Relaxed structures from a DFT study of Sc on C's site in Si2CN4 (Aea2)

They can include metastable forms and reference structures, such as a clean host or a free molecule. Learned potentials proposed many of the starting structures, and made any amorphous part.

A periodic cell (C11N48ScSi24, atomic moments summing to 0.7 μB), relaxed in r2SCAN with forces of up to 0.20 eV/Å left:
84
Lattice="10.9346 0 0 5.4673 -6.963 -7.2743 5.4673 6.963 -7.2743" pbc="T T T"
C 16.296 0.089 -14.297
N 13.648 -1.068 -12.063
N 19.358 -1.139 -11.972
C 19.16 0.049 -11.952
N 18.954 1.238 -11.869
C 13.658 0.135 -11.823
N 13.644 1.324 -11.661
Si 7.626 -4.096 -9.759
Si 13.102 -4.136 -9.693
Si 10.36 -2.829 -9.728
Si 15.848 -2.823 -9.675
Si 11.383 2.829 -9.683
Si 16.879 2.807 -9.712
Si 8.648 4.182 -9.688
Si 14.15 4.16 -9.639
N 10.714 -1.183 -9.527
C 10.826 0.018 -9.498
C 16.425 -0.03 -9.454
N 16.621 1.155 -9.504
N 16.241 -1.218 -9.352
N 10.935 1.219 -9.414
N 17.061 -3.828 -8.963
N 14.322 -3.167 -8.952
N 10.177 3.859 -8.955
N 11.59 -3.754 -8.942
N 8.855 -3.199 -8.944
N 7.453 3.184 -8.945
N 12.901 3.165 -8.945
N 15.635 3.68 -8.933
Si 6.05 -4.283 -7.259
Si 11.431 -4.061 -7.259
Si 8.71 -2.772 -7.277
Si 14.213 -2.839 -7.268
Si 7.622 2.77 -7.275
Si 13.017 2.781 -7.271
Si 10.301 4.221 -7.28
Si 15.844 4.003 -7.237
N 8.339 -1.137 -7.112
C 8.321 0.062 -7.093
N 6.292 -5.908 -7.031
N 11.056 -5.695 -6.976
N 13.978 -1.179 -6.989
C 13.604 -0.031 -7.027
N 13.224 1.117 -7.013
N 8.337 1.27 -7.022
N 10.541 5.876 -7.006
Sc 7.195 6.29 -6.99
N 5.533 5.449 -6.783
N 8.729 3.93 -6.553
N 7.506 -3.668 -6.472
N 12.938 -3.723 -6.516
N 15.68 -3.35 -6.526
N 10.225 -3.086 -6.509
N 6.073 2.852 -6.538
N 11.507 3.254 -6.532
N 14.284 3.665 -6.538
Si 4.903 -2.863 -4.884
Si 14.179 4.17 -4.907
Si 13.091 -4.105 -4.845
Si 7.652 -4.035 -4.809
Si 10.368 -2.721 -4.824
Si 5.953 2.728 -4.829
Si 11.381 2.925 -4.849
Si 8.633 4.218 -4.842
N 5.326 -1.234 -4.749
N 10.804 -1.102 -4.586
C 5.506 -0.056 -4.585
C 10.897 0.103 -4.595
N 11.002 1.304 -4.544
N 5.697 1.118 -4.363
N 6.109 -3.788 -4.077
N 11.57 -3.739 -4.1
N 3.366 -3.102 -4.092
N 8.838 -3.03 -4.07
N 7.453 3.229 -4.091
N 12.891 3.317 -4.123
N 4.712 3.705 -4.108
N 10.159 3.904 -4.109
N 2.673 1.211 -2.527
C 2.7 0.04 -2.296
N 8.018 1.202 -2.18
C 8.176 0.007 -2.115
N 8.325 -1.186 -1.995
N 2.71 -1.15 -1.95

A periodic cell (C11N48ScSi24, charge -1), relaxed in r2SCAN with forces of up to 0.24 eV/Å left:
84
Lattice="10.9346 0 0 5.4673 -6.963 -7.2743 5.4673 6.963 -7.2743" pbc="T T T"
C 16.397 0.022 -14.322
N 19.122 1.14 -12.153
N 13.744 -1.226 -11.877
C 13.633 -0.023 -11.913
N 13.528 1.178 -11.871
C 19.193 0.002 -11.64
N 19.35 -1.138 -11.325
Si 7.741 -4.013 -9.797
Si 11.453 2.825 -9.769
Si 13.204 -4.161 -9.691
Si 10.473 -2.788 -9.739
Si 15.936 -2.767 -9.726
Si 16.945 2.909 -9.696
Si 14.186 4.093 -9.732
Si 8.762 4.223 -9.747
C 10.937 0.019 -9.552
N 10.909 1.224 -9.642
N 16.182 -1.102 -9.475
C 16.384 0.085 -9.473
N 10.953 -1.183 -9.417
N 16.575 1.279 -9.421
N 11.678 -3.799 -8.976
N 17.183 -3.682 -8.996
N 14.419 -3.171 -8.976
N 8.97 -3.119 -8.967
N 12.983 3.102 -8.99
N 7.536 3.265 -8.983
N 10.275 3.836 -8.992
N 15.708 3.881 -8.939
N 12.821 0.871 -7.388
Si 6.034 -4.246 -7.338
Si 11.505 -4.126 -7.298
Si 8.775 -2.785 -7.298
Si 14.285 -2.835 -7.291
Si 13.061 2.561 -7.326
Si 7.674 2.885 -7.309
Si 10.429 4.151 -7.306
N 5.537 -5.8 -7.163
C 13.359 -0.185 -7.172
Si 15.643 3.969 -7.182
C 8.21 0.04 -7.083
N 8.01 1.23 -7.112
N 11.101 -5.745 -7.002
N 8.405 -1.151 -6.999
N 10.78 5.791 -7.03
Sc 14.796 -6.546 -6.888
N 13.856 -1.254 -6.911
N 13.064 -3.858 -6.575
N 7.579 -3.789 -6.577
N 15.804 -3.126 -6.572
N 11.636 3.196 -6.563
N 10.32 -3.119 -6.55
N 14.428 2.969 -6.46
N 6.203 3.294 -6.535
N 8.922 3.796 -6.546
N 15.015 5.359 -6.396
Si 14.354 4.269 -5.075
Si 7.706 -4.157 -4.913
Si 13.19 -4.162 -4.873
Si 4.985 -2.796 -4.905
Si 10.449 -2.776 -4.868
Si 6.045 2.84 -4.874
Si 11.55 2.901 -4.868
Si 8.762 4.137 -4.864
N 5.721 1.193 -4.667
N 5.291 -1.174 -4.557
N 10.793 -1.142 -4.574
C 5.499 0.011 -4.648
C 10.994 0.055 -4.609
N 11.186 1.246 -4.585
N 13.042 3.354 -4.179
N 11.674 -3.765 -4.122
N 6.211 -3.74 -4.148
N 3.47 -3.194 -4.132
N 8.941 -3.207 -4.13
N 7.598 3.092 -4.106
N 4.847 3.792 -4.114
N 10.293 3.844 -4.132
N 8.215 -1.216 -2.35
N 2.93 -1.108 -2.258
C 2.794 0.097 -2.318
N 2.673 1.294 -2.343
C 8.163 -0.027 -2.205
N 8.147 1.166 -1.901

A periodic cell (C11N48ScSi24, charge -2, atomic moments summing to 0.6 μB), relaxed in r2SCAN with forces of up to 0.17 eV/Å left:
84
Lattice="10.9346 0 0 5.4673 -6.963 -7.2743 5.4673 6.963 -7.2743" pbc="T T T"
C 16.372 0.021 -14.293
Sc 11.57 -0.221 -13.051
N 13.557 -1.166 -12.108
N 13.146 1.102 -11.885
C 13.902 0.054 -11.821
N 18.862 1.177 -11.753
C 19.087 -0.014 -11.689
N 19.289 -1.194 -11.541
Si 7.74 -4.033 -9.783
Si 13.205 -4.181 -9.69
Si 10.473 -2.866 -9.706
Si 15.933 -2.775 -9.677
Si 11.439 2.813 -9.725
Si 16.934 2.905 -9.663
Si 8.753 4.208 -9.715
N 10.93 -1.215 -9.551
C 10.916 -0.006 -9.564
N 10.889 1.205 -9.571
Si 14.176 4.087 -9.648
N 16.171 -1.116 -9.36
C 16.37 0.073 -9.423
N 16.556 1.268 -9.413
N 17.185 -3.708 -8.966
N 12.969 3.042 -8.955
N 7.53 3.253 -8.951
N 10.264 3.825 -8.956
N 11.698 -3.797 -8.913
N 14.424 -3.228 -8.943
N 8.966 -3.139 -8.926
N 15.716 3.857 -8.883
Si 6.09 -4.316 -7.31
Si 14.273 -2.942 -7.255
Si 8.777 -2.797 -7.255
Si 13.028 2.576 -7.283
Si 7.719 2.831 -7.294
Si 10.418 4.154 -7.273
Si 11.488 -4.139 -7.241
N 12.945 0.875 -7.218
N 8.248 1.232 -7.158
N 5.872 -5.92 -7.14
C 13.443 -0.217 -7.098
C 8.319 0.031 -7.098
Si 15.756 3.978 -7.134
N 10.98 -5.737 -6.984
N 8.406 -1.165 -6.989
N 10.819 5.781 -7.002
N 13.904 -1.32 -6.933
N 13.019 -3.876 -6.499
N 7.577 -3.742 -6.508
N 15.776 -3.29 -6.539
N 10.314 -3.103 -6.499
N 6.211 3.055 -6.532
N 11.59 3.161 -6.526
N 14.346 3.216 -6.492
N 8.905 3.817 -6.531
N 4.645 5.315 -6.142
Si 14.453 4.295 -5.05
Si 7.676 -4.173 -4.85
Si 4.952 -2.85 -4.897
Si 8.745 4.222 -4.856
Si 13.137 -4.161 -4.804
Si 10.402 -2.747 -4.812
Si 6.09 2.76 -4.831
Si 11.536 2.932 -4.815
N 5.226 -1.2 -4.693
C 5.559 -0.046 -4.645
N 10.667 -1.09 -4.546
C 10.894 0.103 -4.548
N 5.903 1.103 -4.541
N 11.103 1.291 -4.498
N 13.054 3.316 -4.155
N 6.181 -3.718 -4.088
N 11.644 -3.682 -4.064
N 3.448 -3.195 -4.101
N 8.922 -3.243 -4.055
N 7.601 3.169 -4.084
N 10.287 3.93 -4.105
N 4.835 3.62 -4.042
C 2.807 0.083 -2.282
N 2.709 1.279 -2.327
N 8.184 -1.273 -2.167
N 2.925 -1.124 -2.197
C 8.146 -0.064 -2.178
N 8.066 1.14 -2.153

A periodic cell (C11N48ScSi24, charge -3), relaxed in r2SCAN with forces of up to 0.11 eV/Å left:
84
Lattice="10.9346 0 0 5.4673 -6.963 -7.2743 5.4673 6.963 -7.2743" pbc="T T T"
C 16.426 -0.034 -14.265
N 13.855 -1.155 -11.975
N 19.223 -1.188 -11.795
C 19.155 0.018 -11.848
N 19.07 1.225 -11.824
C 13.657 0.008 -11.647
N 13.464 1.16 -11.363
Si 14.136 4.005 -9.763
Si 13.111 -4.217 -9.702
Si 15.843 -2.862 -9.652
Si 10.406 -2.842 -9.708
Si 11.395 2.807 -9.688
Si 16.906 2.808 -9.67
Si 7.657 -4.212 -9.633
N 10.956 -1.237 -9.557
Si 8.664 4.303 -9.628
C 10.953 -0.028 -9.503
C 16.375 -0.027 -9.451
N 16.061 -1.193 -9.428
N 16.695 1.133 -9.423
N 10.958 1.175 -9.393
N 15.619 3.673 -8.959
N 11.598 -3.85 -8.937
N 17.091 -3.727 -8.868
N 14.324 -3.259 -8.928
N 8.887 -3.128 -8.942
N 12.908 3.129 -8.919
N 7.48 3.21 -8.935
N 10.199 3.796 -8.918
N 9.039 -0.846 -7.371
Si 14.18 -2.867 -7.256
Si 8.816 -2.549 -7.294
Si 7.605 2.89 -7.257
Si 10.395 4.117 -7.251
Si 15.857 4.333 -7.322
N 16.302 5.896 -7.294
Si 11.44 -4.164 -7.249
C 8.48 0.204 -7.165
Si 13.133 2.813 -7.249
Si 6.226 -3.861 -7.131
N 13.758 -1.227 -7.071
C 13.646 -0.025 -7.047
N 13.53 1.176 -6.987
N 10.867 5.727 -6.955
N 11.057 -5.794 -6.949
N 7.948 1.261 -6.923
N 12.957 -3.817 -6.495
N 10.251 -3.174 -6.521
N 15.662 -3.199 -6.48
N 11.593 3.119 -6.492
N 6.099 3.228 -6.524
N 8.874 3.805 -6.497
N 14.316 3.825 -6.519
N 6.793 -5.272 -6.352
N 7.459 -2.906 -6.395
Si 7.493 -4.285 -5.031
Si 5.963 2.844 -4.873
Si 13.138 -4.117 -4.799
Si 10.326 -2.903 -4.821
Si 4.893 -2.789 -4.806
Si 11.45 2.763 -4.809
Si 14.156 4.142 -4.841
Si 8.718 4.163 -4.821
N 5.308 -1.165 -4.622
C 10.865 -0.062 -4.574
C 5.439 0.029 -4.607
N 11.025 1.138 -4.584
N 5.644 1.218 -4.578
N 10.665 -1.25 -4.528
N 6.088 -3.759 -4.054
N 11.594 -3.837 -4.088
N 8.837 -3.355 -4.138
N 3.353 -3.065 -4.055
N 12.958 3.149 -4.065
N 7.48 3.204 -4.084
N 10.224 3.743 -4.06
N 4.739 3.776 -4.098
C 2.885 0.048 -2.634
N 8.258 -1.294 -2.314
C 8.142 -0.098 -2.283
N 8.004 1.108 -2.218
N 2.325 1.118 -1.983
N 2.805 -1.09 -1.849
Sc 1.519 -0.05 -0.287

A periodic cell (C11N48ScSi24, charge -1), relaxed in r2SCAN with forces of up to 0.22 eV/Å left:
84
Lattice="10.9346 0 0 5.4673 -6.963 -7.2743 5.4673 6.963 -7.2743" pbc="T T T"
C 16.422 0.011 -14.32
Sc 10.291 0.192 -12.868
N 19.134 1.152 -11.988
N 13.783 -1.164 -11.871
C 13.692 0.041 -11.882
N 13.562 1.239 -11.817
C 19.097 -0.027 -11.595
N 19.349 -1.176 -11.349
N 10.93 1.14 -9.886
Si 7.74 -4.065 -9.755
Si 11.461 2.779 -9.776
Si 13.211 -4.185 -9.691
Si 10.476 -2.88 -9.697
Si 15.942 -2.812 -9.672
Si 16.945 2.873 -9.657
Si 14.179 4.099 -9.658
Si 8.772 4.183 -9.716
C 10.95 -0.051 -9.628
N 10.95 -1.242 -9.44
N 16.215 -1.154 -9.384
C 16.417 0.034 -9.414
N 16.619 1.227 -9.395
N 17.174 -3.764 -8.952
N 12.979 3.024 -8.983
N 7.537 3.249 -8.954
N 10.274 3.738 -8.961
N 11.693 -3.836 -8.927
N 8.965 -3.15 -8.932
N 14.42 -3.214 -8.944
N 15.711 3.823 -8.89
N 12.77 0.834 -7.351
Si 6.066 -4.266 -7.266
Si 14.271 -2.884 -7.265
Si 8.798 -2.773 -7.269
Si 13.03 2.522 -7.312
Si 7.718 2.881 -7.282
Si 10.449 4.142 -7.292
Si 11.503 -4.149 -7.248
C 13.336 -0.218 -7.161
C 8.309 0.062 -7.075
N 8.189 1.263 -7.097
Si 15.69 3.925 -7.145
N 10.865 5.774 -7.094
N 8.442 -1.135 -7.006
N 5.728 -5.83 -6.911
N 11.042 -5.751 -6.933
N 13.864 -1.277 -6.932
N 15.793 -3.16 -6.55
N 13.035 -3.846 -6.514
N 7.592 -3.731 -6.535
N 10.327 -3.114 -6.508
N 14.387 3.002 -6.466
N 6.223 3.194 -6.517
N 11.624 3.17 -6.528
N 8.927 3.855 -6.526
N 15.255 5.283 -6.22
Si 14.381 4.184 -5.038
Si 7.725 -4.094 -4.879
Si 4.967 -2.798 -4.891
Si 13.169 -4.161 -4.833
Si 10.452 -2.766 -4.821
Si 6.093 2.801 -4.844
Si 11.546 2.894 -4.831
Si 8.784 4.182 -4.839
N 5.226 -1.172 -4.554
C 5.546 -0.012 -4.626
C 11.001 0.059 -4.56
N 5.879 1.142 -4.635
N 10.835 -1.142 -4.536
N 11.167 1.253 -4.527
N 11.657 -3.781 -4.078
N 6.209 -3.722 -4.136
N 3.466 -3.207 -4.105
N 8.937 -3.152 -4.077
N 7.601 3.181 -4.085
N 13.047 3.313 -4.137
N 4.843 3.67 -4.057
N 10.307 3.865 -4.096
C 2.839 0.057 -2.271
N 2.708 1.253 -2.312
N 2.995 -1.143 -2.194
C 8.167 -0.063 -2.172
N 8.108 1.142 -2.176
N 8.195 -1.271 -2.119

A periodic cell (C11N48ScSi24, charge +3), relaxed in r2SCAN with forces of up to 0.54 eV/Å left:
84
Lattice="10.9346 0 0 5.4673 -6.963 -7.2743 5.4673 6.963 -7.2743" pbc="T T T"
C 16.358 0.075 -14.283
C 19.116 0.035 -11.871
N 19.068 1.24 -11.874
N 13.877 -1.175 -11.801
N 19.162 -1.168 -11.806
C 13.67 0.011 -11.847
N 13.47 1.202 -11.835
Si 7.706 -4.106 -9.713
Si 13.08 -4.108 -9.697
Si 15.835 -2.861 -9.729
Si 10.386 -2.724 -9.686
Si 16.922 2.693 -9.714
Si 11.419 2.887 -9.687
Si 8.675 4.146 -9.691
Si 14.18 4.177 -9.713
N 16.324 -1.285 -9.398
N 10.722 -1.105 -9.38
C 16.404 -0.084 -9.425
C 10.909 0.086 -9.396
N 16.488 1.118 -9.375
N 11.094 1.277 -9.34
N 17.07 -3.87 -8.96
N 15.727 3.761 -8.974
N 10.201 3.889 -8.955
N 11.59 -3.725 -8.941
N 14.345 -3.21 -8.945
N 8.873 -3.138 -8.926
N 7.461 3.169 -8.939
N 12.93 3.327 -8.942
Si 11.453 -4.088 -7.263
Si 6.066 -3.786 -7.293
Si 8.753 -2.758 -7.253
Si 14.158 -2.759 -7.292
Si 13.113 2.892 -7.284
Si 15.843 4.124 -7.257
Si 10.364 4.223 -7.266
Si 7.651 2.832 -7.25
N 13.893 -1.114 -7.073
C 13.714 0.082 -7.096
N 13.543 1.276 -7.063
N 11.061 -5.695 -6.964
N 8.255 -1.185 -6.954
C 8.116 0.015 -6.992
N 7.961 1.207 -6.958
N 10.71 5.846 -7.005
N 5.319 5.899 -6.96
N 7.53 -3.792 -6.509
N 12.966 -3.715 -6.518
N 15.681 -3.171 -6.5
N 10.262 -3.075 -6.506
N 11.597 3.235 -6.54
N 6.145 3.259 -6.502
N 8.857 3.819 -6.523
N 14.327 3.892 -6.531
Si 13.13 -4.133 -4.859
Si 11.463 2.835 -4.887
Si 7.638 -4.146 -4.807
Si 4.901 -2.762 -4.8
Si 10.403 -2.83 -4.822
Si 5.95 2.871 -4.824
Si 8.705 4.158 -4.842
Si 14.173 4.215 -4.83
N 11.132 1.145 -4.717
N 5.282 -1.143 -4.58
C 10.992 -0.032 -4.596
C 5.409 0.058 -4.622
N 5.529 1.255 -4.597
N 10.886 -1.23 -4.286
N 11.593 -3.849 -4.097
N 6.118 -3.75 -4.095
N 3.369 -3.115 -4.093
N 8.856 -3.125 -4.106
N 7.478 3.196 -4.094
N 12.968 3.176 -4.108
N 10.215 3.713 -4.105
N 4.755 3.868 -4.084
C 2.695 0.011 -2.198
C 8.316 0.048 -2.176
N 2.649 1.2 -2.203
N 7.924 1.169 -2.178
N 2.531 -1.216 -2.123
N 8.839 -1.078 -2.115
Sc 11.163 -1.104 -1.959
N 11.062 0.02 -0.182

A periodic cell (C11N48ScSi24, atomic moments summing to 0.6 μB), relaxed in r2SCAN with forces of up to 0.19 eV/Å left:
84
Lattice="10.9346 0 0 5.4673 -6.963 -7.2743 5.4673 6.963 -7.2743" pbc="T T T"
C 16.324 0.047 -14.311
Sc 11.147 -0.326 -12.701
N 19.824 -1.069 -12.047
C 19.233 0.011 -11.986
N 13.577 -1.199 -11.89
N 18.735 1.095 -11.882
C 13.668 0.018 -11.838
N 13.573 1.216 -11.753
Si 13.158 -4.166 -9.673
Si 7.673 -4.138 -9.713
Si 10.419 -2.866 -9.726
Si 15.901 -2.856 -9.651
N 10.838 -1.204 -9.682
Si 11.447 2.837 -9.686
Si 16.923 2.79 -9.715
Si 8.698 4.122 -9.713
Si 14.203 4.135 -9.672
C 16.468 -0.054 -9.461
C 10.932 -0.005 -9.535
N 16.592 1.142 -9.528
N 11.033 1.194 -9.444
N 16.354 -1.252 -9.35
N 8.903 -3.171 -8.954
N 17.085 -3.9 -8.926
N 11.637 -3.775 -8.936
N 14.361 -3.168 -8.941
N 7.499 3.147 -8.949
N 12.962 3.162 -8.948
N 15.69 3.688 -8.949
N 10.22 3.8 -8.946
Si 11.456 -4.114 -7.261
Si 8.724 -2.822 -7.271
Si 14.221 -2.822 -7.26
Si 7.689 2.758 -7.278
Si 13.103 2.809 -7.27
Si 15.949 4.017 -7.27
Si 10.361 4.179 -7.272
Si 5.972 -4.287 -7.209
C 8.283 -0.012 -7.075
N 8.305 1.194 -7.087
N 11.009 -5.72 -6.988
N 8.282 -1.216 -7.013
N 13.813 -1.204 -6.986
C 13.596 -0.019 -7.025
N 13.357 1.162 -7.009
N 10.69 5.816 -7.013
N 5.748 5.451 -6.904
N 5.526 -5.777 -6.606
N 7.54 -3.812 -6.526
N 12.987 -3.803 -6.527
N 10.264 -3.102 -6.526
N 15.742 -3.134 -6.538
N 6.137 2.858 -6.531
N 11.602 3.244 -6.52
N 14.372 3.709 -6.547
N 8.852 3.801 -6.515
Si 13.089 -4.169 -4.86
Si 7.686 -4.107 -4.851
Si 4.918 -2.879 -4.857
Si 14.276 4.141 -4.901
Si 10.398 -2.742 -4.843
Si 6.033 2.67 -4.831
Si 11.463 2.914 -4.84
Si 8.694 4.14 -4.84
N 10.758 -1.108 -4.589
C 10.956 0.084 -4.592
N 5.19 -1.257 -4.501
C 5.471 -0.09 -4.476
N 11.158 1.274 -4.541
N 5.748 1.079 -4.369
N 6.162 -3.808 -4.09
N 11.604 -3.744 -4.105
N 3.425 -3.311 -4.092
N 8.881 -3.123 -4.096
N 7.528 3.134 -4.083
N 12.967 3.359 -4.089
N 4.811 3.683 -4.119
N 10.225 3.864 -4.087
N 2.678 1.203 -2.358
N 2.845 -1.206 -2.277
C 2.749 -0.004 -2.325
N 8.382 -1.207 -2.081
C 8.229 -0.012 -2.117
N 8.062 1.183 -2.097

A periodic cell (C11N48ScSi24, charge -2, atomic moments summing to 0.6 μB), relaxed in r2SCAN with forces of up to 0.21 eV/Å left:
84
Lattice="10.9346 0 0 5.4673 -6.963 -7.2743 5.4673 6.963 -7.2743" pbc="T T T"
C 16.418 -0.032 -14.278
N 13.816 -1.137 -12.058
N 19.218 -1.194 -11.79
C 19.149 0.012 -11.847
N 19.066 1.217 -11.829
C 13.643 0.02 -11.68
N 13.457 1.17 -11.384
Si 14.141 4.015 -9.763
Si 13.111 -4.215 -9.707
Si 15.835 -2.858 -9.661
Si 10.412 -2.833 -9.711
Si 11.411 2.799 -9.7
Si 16.896 2.8 -9.674
Si 7.661 -4.16 -9.639
N 10.967 -1.235 -9.559
Si 8.684 4.234 -9.644
C 10.959 -0.027 -9.507
N 16.065 -1.197 -9.426
C 16.376 -0.03 -9.445
N 16.692 1.131 -9.413
N 10.96 1.177 -9.4
N 15.625 3.685 -8.955
N 11.595 -3.85 -8.945
N 17.088 -3.739 -8.879
N 14.322 -3.256 -8.932
N 8.89 -3.125 -8.937
N 12.916 3.127 -8.923
N 7.472 3.214 -8.935
N 10.206 3.783 -8.928
N 9.054 -0.842 -7.374
Si 11.437 -4.163 -7.256
Si 14.174 -2.863 -7.261
Si 8.819 -2.539 -7.286
Si 13.135 2.814 -7.251
Si 7.601 2.877 -7.255
Si 10.397 4.114 -7.258
Si 15.864 4.321 -7.316
N 16.361 5.877 -7.258
C 8.489 0.204 -7.164
Si 6.219 -3.852 -7.136
N 13.753 -1.224 -7.067
N 11.042 -5.792 -6.963
C 13.647 -0.021 -7.045
N 13.539 1.181 -6.971
N 10.849 5.729 -6.979
N 7.951 1.257 -6.914
N 12.955 -3.819 -6.502
N 10.247 -3.178 -6.522
N 15.66 -3.195 -6.487
N 11.591 3.12 -6.496
N 6.092 3.21 -6.528
N 8.866 3.813 -6.515
N 14.32 3.832 -6.527
N 6.782 -5.267 -6.368
N 7.453 -2.894 -6.397
Si 7.502 -4.265 -5.043
Si 5.963 2.846 -4.874
Si 13.124 -4.135 -4.812
Si 10.325 -2.903 -4.823
Si 4.888 -2.795 -4.814
Si 11.446 2.766 -4.814
Si 14.162 4.148 -4.848
Si 8.709 4.173 -4.836
N 5.237 -1.155 -4.592
C 10.875 -0.061 -4.571
C 5.426 0.032 -4.604
N 11.055 1.137 -4.561
N 5.617 1.223 -4.558
N 10.687 -1.252 -4.529
N 6.093 -3.753 -4.067
N 11.588 -3.841 -4.089
N 8.833 -3.347 -4.14
N 3.346 -3.086 -4.063
N 12.963 3.144 -4.067
N 7.478 3.212 -4.089
N 4.74 3.777 -4.1
N 10.22 3.755 -4.074
C 2.832 0.037 -2.461
N 8.265 -1.29 -2.308
C 8.145 -0.093 -2.287
N 8.007 1.112 -2.23
N 2.371 1.146 -1.972
N 2.841 -1.127 -1.873
Sc 1.555 -0.094 -0.126

A periodic cell (C11N48ScSi24, charge -2, atomic moments summing to 0.6 μB), relaxed in r2SCAN with forces of up to 0.23 eV/Å left:
84
Lattice="10.9346 0 0 5.4673 -6.963 -7.2743 5.4673 6.963 -7.2743" pbc="T T T"
C 16.39 0.029 -14.317
N 19.09 1.131 -12.175
N 13.745 -1.229 -11.873
C 13.623 -0.027 -11.917
N 13.507 1.173 -11.883
C 19.188 -0.001 -11.662
N 19.352 -1.136 -11.325
Si 7.74 -4.004 -9.797
Si 11.459 2.836 -9.767
Si 13.22 -4.249 -9.671
Si 10.487 -2.798 -9.737
Si 15.926 -2.77 -9.722
Si 16.927 2.922 -9.689
Si 8.757 4.22 -9.748
Si 14.161 4.183 -9.736
C 10.94 0.022 -9.562
N 10.91 1.229 -9.647
N 16.169 -1.097 -9.483
C 16.381 0.088 -9.473
N 10.958 -1.18 -9.43
N 16.584 1.281 -9.413
N 11.683 -3.806 -8.973
N 17.187 -3.668 -8.994
N 14.41 -3.17 -8.987
N 8.976 -3.119 -8.967
N 12.983 3.114 -8.994
N 7.528 3.275 -8.979
N 10.267 3.834 -8.987
N 15.697 3.891 -8.938
N 12.811 0.875 -7.394
Si 6.035 -4.263 -7.338
Si 11.506 -4.125 -7.3
Si 8.778 -2.782 -7.297
Si 14.28 -2.84 -7.304
Si 13.064 2.569 -7.337
Si 7.667 2.896 -7.305
Si 10.428 4.156 -7.302
N 5.586 -5.82 -7.163
C 13.361 -0.179 -7.192
Si 15.63 3.973 -7.184
C 8.216 0.05 -7.092
N 8.007 1.238 -7.115
Sc 14.79 -6.554 -7.014
N 11.072 -5.736 -6.986
N 8.422 -1.139 -7.022
N 10.774 5.797 -7.024
N 13.875 -1.243 -6.945
N 7.576 -3.772 -6.574
N 13.048 -3.826 -6.562
N 10.32 -3.115 -6.551
N 15.794 -3.14 -6.575
N 11.636 3.2 -6.563
N 14.431 2.95 -6.46
N 6.199 3.298 -6.531
N 8.921 3.798 -6.54
N 15.011 5.349 -6.381
Si 14.363 4.276 -5.076
Si 13.182 -4.169 -4.874
Si 7.71 -4.148 -4.91
Si 4.977 -2.805 -4.909
Si 10.444 -2.782 -4.865
Si 6.052 2.832 -4.87
Si 11.552 2.901 -4.868
Si 8.753 4.126 -4.851
C 5.484 0.006 -4.662
N 5.713 1.185 -4.691
N 5.245 -1.174 -4.579
N 10.821 -1.147 -4.589
C 11.001 0.052 -4.615
N 11.186 1.245 -4.593
N 13.044 3.357 -4.18
N 11.671 -3.766 -4.116
N 6.21 -3.734 -4.148
N 3.468 -3.211 -4.127
N 8.95 -3.221 -4.127
N 7.6 3.074 -4.099
N 4.849 3.778 -4.108
N 10.294 3.842 -4.131
N 8.147 -1.171 -2.507
N 2.93 -1.105 -2.273
C 2.791 0.1 -2.326
N 2.668 1.297 -2.347
C 8.369 -0.104 -1.864
N 8.172 1.161 -1.79

A periodic cell (C11N48ScSi24, charge -3), relaxed in r2SCAN with forces of up to 0.45 eV/Å left:
84
Lattice="10.9346 0 0 5.4673 -6.963 -7.2743 5.4673 6.963 -7.2743" pbc="T T T"
C 16.389 0.035 -14.313
N 19.04 1.138 -12.153
N 13.742 -1.227 -11.863
C 13.619 -0.024 -11.914
N 13.504 1.175 -11.885
C 19.164 0.008 -11.646
N 19.343 -1.123 -11.301
Si 7.741 -3.995 -9.795
Si 11.46 2.848 -9.767
Si 14.14 4.264 -9.754
Si 13.233 -4.337 -9.655
Si 10.497 -2.811 -9.732
Si 15.909 -2.773 -9.717
Si 16.91 2.933 -9.683
Si 8.748 4.223 -9.749
C 10.939 0.025 -9.571
N 10.917 1.233 -9.642
N 16.163 -1.096 -9.49
C 16.377 0.09 -9.478
N 10.95 -1.178 -9.45
N 16.585 1.281 -9.417
N 11.687 -3.81 -8.969
N 17.184 -3.664 -9.002
N 14.395 -3.173 -8.995
N 8.979 -3.117 -8.964
N 12.975 3.141 -9
N 7.517 3.285 -8.978
N 10.257 3.838 -8.986
N 15.683 3.899 -8.945
N 12.818 0.882 -7.405
Si 13.06 2.58 -7.354
Si 6.043 -4.286 -7.343
Si 11.504 -4.123 -7.302
Si 14.27 -2.85 -7.315
Si 8.773 -2.778 -7.298
Si 7.663 2.902 -7.306
Si 10.419 4.164 -7.301
N 5.659 -5.848 -7.162
C 13.37 -0.173 -7.211
Si 15.633 3.968 -7.195
Sc 14.817 -6.594 -7.063
C 8.232 0.06 -7.102
N 8.043 1.252 -7.128
N 11.045 -5.728 -6.966
N 13.89 -1.236 -6.976
N 8.421 -1.131 -7.037
N 10.781 5.801 -7.026
N 7.573 -3.757 -6.569
N 15.778 -3.169 -6.58
N 10.312 -3.113 -6.556
N 11.627 3.201 -6.569
N 13.028 -3.802 -6.547
N 14.421 2.967 -6.472
N 6.194 3.273 -6.526
N 8.908 3.819 -6.538
N 15.045 5.311 -6.326
Si 14.378 4.275 -5.052
Si 13.165 -4.165 -4.869
Si 7.708 -4.14 -4.908
Si 4.965 -2.817 -4.919
Si 10.435 -2.777 -4.87
Si 6.068 2.812 -4.861
Si 11.546 2.904 -4.873
Si 8.744 4.122 -4.839
C 5.483 -0.01 -4.664
N 5.718 1.167 -4.69
N 5.214 -1.183 -4.601
N 10.834 -1.142 -4.622
C 11.003 0.057 -4.618
N 11.197 1.249 -4.581
N 6.2 -3.737 -4.152
N 13.035 3.361 -4.179
N 11.659 -3.753 -4.108
N 3.459 -3.213 -4.124
N 8.951 -3.226 -4.133
N 7.605 3.063 -4.093
N 4.854 3.743 -4.094
N 10.293 3.848 -4.132
N 8.163 -1.099 -2.6
N 2.68 1.304 -2.36
N 2.922 -1.1 -2.273
C 2.79 0.106 -2.329
C 8.499 -0.182 -1.716
N 8.188 1.136 -1.742
